[r²SCAN] Mg2ZnAl [#194]: ΔE_f = 0.04 eV atom⁻¹
[PBEsol] Ag3BiGa2Se6 [I-4]: m_h* (harmonic average over directions) = 1.003 m₀
[HSE06] GeBiSbTe4, 2D sheet, +3.6% biaxial strain in its plane: mean nearest-neighbor separation = 2.948 angstrom, thickness excluding van der Waals radii = 10.87 angstrom, smallest first-neighbour distance of bismuth = 3.107 angstrom, maximum distance from Bi to its first-shell neighbors = 3.223 angstrom
[r²SCAN] WAlO4 [#12], +2.4% biaxial strain in the (001) plane, other dimensions held (remark: doubtful): m_e* = 2.39 m₀
[rev-vdW-DF2] WTi2S2Se4 [#156]: mean atomic volume = 21.1 Å³/atom
[MACE-MPA-0 (machine-learned potential)] FeNi4PdSb [P4/mmm]: single-crystal elastic constant C44 = 80.91 GPa, highest Γ-point phonon frequency of the simulation cell = 235.0 cm⁻¹, Voigt-Reuss-Hill Poisson ratio ν_VRH = 0.317, longitudinal acoustic velocity (polycrystalline average) = 5.087 km s⁻¹, transverse sound velocity v_t of the polycrystalline aggregate = 2.634 km s⁻¹, Θ_D (elastic) = 363.7 K
[r2SCAN+D3(BJ)] C8H18N2Te4 [C2/m], +1.5% biaxial strain in the (100) plane, other dimensions held: m_e* = 1.32 m₀
[r²SCAN] Sr6IrO [#162]: mean atomic volume = 40.3 Å³/atom
[MACE-MPA-0 (machine-learned potential)] Y6CP2S3 [#12]: compression modulus = 88 GPa
[PBEsol] Sc2GaAlN4 [#82]: ΔE_f = -1.29 eV atom⁻¹
[rMS-RPBEl] RaIrPdSe6 [#187] (remark: doubtful: the cell's symmetry or starting geometry may have kept it from a lower structure): mean atomic volume = 28.3 Å³/atom
[PBEsol] HgGaSbS [R3m] (remark: without LO-TO splitting): ω_max(Γ) = 311 cm⁻¹
[rVV10] C6H6BIO2 [#2] (remark: doubtful): m_h* (harmonic average over directions) = 3.532 m₀
[MACE-MPA-0+D3(BJ) (machine-learned potential)] Na2SrCaMg2Si2N6 [C2]: compression modulus = 111 GPa
[MACE-MPA-0 (machine-learned potential)] BaSrCo4O8 [P-3], +3% uniaxial strain along [0001]: mean atomic volume = 15.1 Å³/atom
[r2SCAN+D4] CH7N7O4 [#7], -0.75% biaxial strain in the (001) plane: mean atomic volume = 8.9 Å³/atom; vs measured: unstrained CH7N7O4 (Pc): volume 9.59 Å³/atom (293 K, diffraction)
[HSE06] Na2LiAsSe4 [#82]: m_e* = 0.66 m₀
[SevenNet-0 (machine-learned potential)] ThCr2Si2-type SmCo2P2, +1.6% uniaxial strain along [001]: mean atomic volume = 14.5 Å³/atom
[mBEEF] CoRhAs2 [#11]: mean density of states in a window of roughly ±0.2 eV centred on E_F = 0.524 states/eV per atom
[LDA] C2H4O2SSe [#7], at 6 GPa: m_e* = 0.78 m₀
[HSE06] Sc6AlSn [#123]: mean atomic volume = 22.6 Å³/atom
[vdW-DF2] CsZnP [#187], -1.6% uniaxial strain along [1-100]: m_e* = 0.09 m₀
[HSE06] Ti2Te3 [#148], +3% biaxial strain in the (10-10) plane: computed energy band gap = 0.00 eV
[BLYP] LaYO2Te [#107], -1.6% biaxial strain in the (001) plane: m_h* (harmonic average over directions) = 0.492 m₀